Calculated properties

Within r2SCAN, CdCoCr₄O₈ (#216) (on the lattice of CoZnCr4O8) is found to have an average distance from each atom to its closest neighbor of 1.963 Å and a mean Cd-site bond distance (CN = 4) of 2.070 Å.
SnSi4C5 (P3m1) (+1.5% biaxial strain in the (0001) plane, other dimensions held) was studied in vdW-DF-C09, where its conduction-band effective mass equals 0.33 m0.
Within HSE06@PBE, cubic CdF₂ is found to have a theoretical Eg of 5.30 eV. In experiments on it, the band gap is 7.8 eV (an indirect gap, at an unstated temperature).
AlN₃Sc₂ (#164) was studied in LDA, where its theoretical minimum direct band gap equals 1.735 eV.